We ran r2SCAN+rVV10 on RbEuAsS$_3$ (P2$_1$/c) and found that its total magnetic moment per atom is 1.17 μ_B/atom.
We ran DFT (r2SCAN) on La2Ir3AlSi4 (P-4m2) and found that its product of resistivity and electron mean free path along the least favourable axis is 37.0 ×10⁻¹⁶ Ω m².
We ran DFT (r2SCAN) on CuZn$_6$Ga$_2$ (Immm) and found that its bare plasma frequency ω$_{pl}$ is 7.98 eV, its rms Fermi velocity ⟨v_F²⟩^(1/2) is 11.6 ×10⁵ m/s, its electrical resistivity times electron MFP is 9.38 ×10⁻¹⁶ Ω m², its lowest plasma frequency ω$_p$ is 7.68 eV, its ħω_p (max) is 8.20 eV and its electrical resistivity times electron mean free path (ρ·λ) for transport along the best axis is 8.80 ×10⁻¹⁶ Ω m².
We ran DFT (r2SCAN) on Sc2TiCo2 (C2/c) and found that its average QTAIM charge of Sc is 1.46 e, its average QTAIM charge of Ti is 0.76 e and its average QTAIM charge of Co is -1.84 e.
When BaCaGaF$_7$ (P2/c) is calculated with r2SCAN+SOC, the VB spin splitting is 0.00 meV, the valence-band spin-splitting constant is 0.00 eV Å, the magnitude of the conduction-band spin splitting is 0.00 meV and the conduction-band spin-splitting coefficient α is 0.00 eV Å.
We ran DFT (r2SCAN) on YbPb (P4/mmm) and found that its bare plasma frequency ω$_{pl}$ is 4.86 eV, its rms Fermi velocity ⟨v_F²⟩^(1/2) is 6.27 ×10⁵ m/s, its electrical resistivity times electron MFP is 14.0 ×10⁻¹⁶ Ω m², its lowest plasma frequency ω$_p$ is 2.95 eV, its ħω_p (max) is 5.57 eV and its electrical resistivity times electron mean free path (ρ·λ) for transport along the best axis is 11.3 ×10⁻¹⁶ Ω m².
When Mg2BrCl3 (R-3m) is calculated with r2SCAN+rVV10, the EFG V$_{zz}$ (Br) is -0.42 ×10²¹ V/m², the EFG asymmetry (Br) is 0.00, the magnitude of the Br quadrupole coupling constant is 3.12 MHz, the highest Br NQR frequency is 1.56 MHz, the EFG V$_{zz}$ (Cl) is -2.62 ×10²¹ V/m² and the EFG asymmetry (Cl) is 0.35.
We ran r2SCAN+rVV10 on Ba6Te3SCl2 (C2/m) and found that its calculated E$_g$ is 0.00 eV.
When La6Pt4Bi (Cmcm) is calculated with DFT (r2SCAN), the La 5d partial density of states at the Fermi level per eV per La atom is 0.68, the La 4f partial density of states at the Fermi level per eV per La atom is 0.078, the Pt 5d partial density of states at the Fermi level per eV per Pt atom is 0.058, the Bi 6s partial density of states at the Fermi level per eV per Bi atom is 0.024 and the Bi 6p partial density of states at the Fermi level per eV per Bi atom is 0.18.
When Sc4MgAl3 (P4/mmm) is calculated with DFT (r2SCAN), the shear modulus G is 47.2 GPa, the tensile modulus is 117 GPa, the Poisson coefficient is 0.24, the density ρ is 2.96 g/cm^3, the hydrostatic bulk modulus is 74.4 GPa and the universal anisotropic index is 4.1.
When La$_2$CuGa (P4/mmm) is calculated with DFT (r2SCAN), the bare plasma frequency ω$_{pl}$ is 4.12 eV, the rms Fermi velocity ⟨v_F²⟩^(1/2) is 4.67 ×10⁵ m/s, the electrical resistivity times electron MFP is 15.8 ×10⁻¹⁶ Ω m², the lowest plasma frequency ω$_p$ is 3.94 eV, the ħω_p (max) is 4.21 eV and the electrical resistivity times electron mean free path (ρ·λ) for transport along the best axis is 14.6 ×10⁻¹⁶ Ω m².
We ran hybrid DFT (HSE06) on RbAmO$_2$ (P6$_3$/mmc) and found that its calculated E$_g$^dir is 2.12 eV.
We ran DFT (r2SCAN) on Mg$_3$Zr$_{12}$Ti (P4/mmm) (remark: metallic, and in good metals electrons carry most of the heat) and found that its Pugh ratio (K/G) is 2.04, its longitudinal sound velocity v$_L$ is 4.95 km s⁻¹, its transverse speed of sound is 2.69 km s⁻¹, its v$_m$ is 3.01 km s⁻¹, its Debye temperature is 318 K and its minimum lattice thermal conductivity is 0.72 W/(m·K).
When La$_2$ScZnO (P4/mmm) is calculated with DFT (r2SCAN), the optical absorption per unit volume of a small spherical particle in water between 400 and 700 nm is 21 μm²/μm³ and the optical absorption per unit volume of a small spherical particle in water between 700 and 1350 nm is 6.0 μm²/μm³.
We ran r2SCAN+rVV10 on C15H15Br2Cu2N3O3 (P-1) and found that its ΔE$_f$ is -0.18 eV atom⁻¹.
We ran DFT (r2SCAN) on LaYZn2Ga2 (P3m1) and found that its energy width ΔE of the hyperbolic window is 0.00 eV and its mean ε2 over 800–2500 nm (interband only, no Drude term) is 35.
We ran DFT (r2SCAN) on Zr4RhZn (I422) and found that its unscreened Drude plasma energy is 2.68 eV, its lowest of the three principal unscreened plasma energies is 2.35 eV, its ħω of the lowest plasmon is 15.99 eV, its LSPR quality factor −ε′/ε″ (λ = 633 nm) is 0.34, its solar-weighted absorptance of an optically thick sample is 35 % and its visible light transmittance of a 10 nm film is 24 %.
When Cu$_2$CoB$_2$O$_6$ (P2$_1$/c) is calculated with r2SCAN+U, the VB1–VB2 splitting in the spin channel of the VBM is 0.00 eV.
When Mn$_2$Co$_3$Zn$_3$ (Pmmm) is calculated with DFT (r2SCAN), the closest Co–Zn contact distance is 2.54 Å and the closest Mn–Co contact distance is 2.54 Å.
We ran DFT (r2SCAN) on Sr$_2$Au$_2$Zn (C2/m) and found that its closest Au–Zn contact distance is 2.62 Å, its closest Sr–Au contact distance is 3.24 Å and its closest Sr–Zn contact distance is 3.25 Å.
We ran DFT (r2SCAN) on AgZn$_4$Al (C2/c) and found that its interband imaginary permittivity ε″ at 0.5 eV is 49, its interband imaginary permittivity ε″ at 0.75 eV is 38, its interband imaginary permittivity ε″ at 1 eV is 39, its interband imaginary permittivity ε″ at 1.25 eV is 43, its interband imaginary permittivity ε″ at 1.5 eV is 41 and its interband imaginary permittivity ε″ at 2 eV is 39.
When Li$_2$LaNpF$_8$ (I-4) is calculated with hybrid DFT (HSE06), the calculated E$_g$ is 4.08 eV.
When TlOsH$_2$Br$_8$ (C2/m) is calculated with r2SCAN+rVV10, the volume is 27.9 Å^3/atom.
When CuNiMn$_4$Se$_8$ (F-43m) is calculated with r2SCAN+SOC, the spin contribution to the magnetization is 0.54 T.
When Sr$_8$PtBi$_5$ (I-4) is calculated with r2SCAN+rVV10, the Sr 4d partial density of states at the Fermi level per eV per Sr atom is 0.25, the Pt 5d partial density of states at the Fermi level per eV per Pt atom is 0.13, the Bi 6s partial density of states at the Fermi level per eV per Bi atom is 0.005 and the Bi 6p partial density of states at the Fermi level per eV per Bi atom is 1.16.
When Ba$_8$Au$_5$F (I-4) is calculated with DFT (r2SCAN), the barium 5p occupation number per atom is 6.0, the mean energy of the filled barium 5p states measured from the Fermi level is -14.55 eV, the gold 5d occupation number per atom is 9.8, the mean energy of the filled gold 5d states measured from the Fermi level is -4.77 eV, the fluorine 2p occupation number per atom is 5.8 and the mean energy of the filled fluorine 2p states measured from the Fermi level is -6.66 eV.
We ran DFT (r2SCAN) on VAsO$_4$ (P2$_1$/c) and found that its volume magnetization μ$_{0M}$ is 0.34 T.
We ran r2SCAN+rVV10 on FrYMnTe$_3$ (Cmcm) and found that its ΔE$_f$ is -1.32 eV atom⁻¹.
We ran DFT (r2SCAN) on TiTa2Ir (Ama2) and found that its shear modulus G is 109 GPa, its tensile modulus is 284 GPa, its Poisson coefficient is 0.30, its density ρ is 15.2 g/cm^3, its hydrostatic bulk modulus is 234 GPa and its universal anisotropic index is 0.40.
When orthorhombic-I zirconium(IV) oxide (Pbca) is calculated with DFT (r2SCAN), the calculated E$_g$^dir is 4.11 eV. Experiment gives ZrO2 (monoclinic, P21/c) a smallest direct gap of 5.3 eV (electron energy loss spectroscopy).
When Y$_2$Pt$_4$In$_3$Ge (P-4m2) is calculated with DFT (r2SCAN), the average Bader volume of Y is 16.6 Å^3, the average Bader volume of Pt is 25.0 Å^3, the average Bader volume of In is 18.7 Å^3 and the average Bader volume of Ge is 18.1 Å^3.
When TlHg2TcF6 (P21/m) is calculated with r2SCAN+rVV10, the ΔE$_f$ is -1.86 eV atom⁻¹.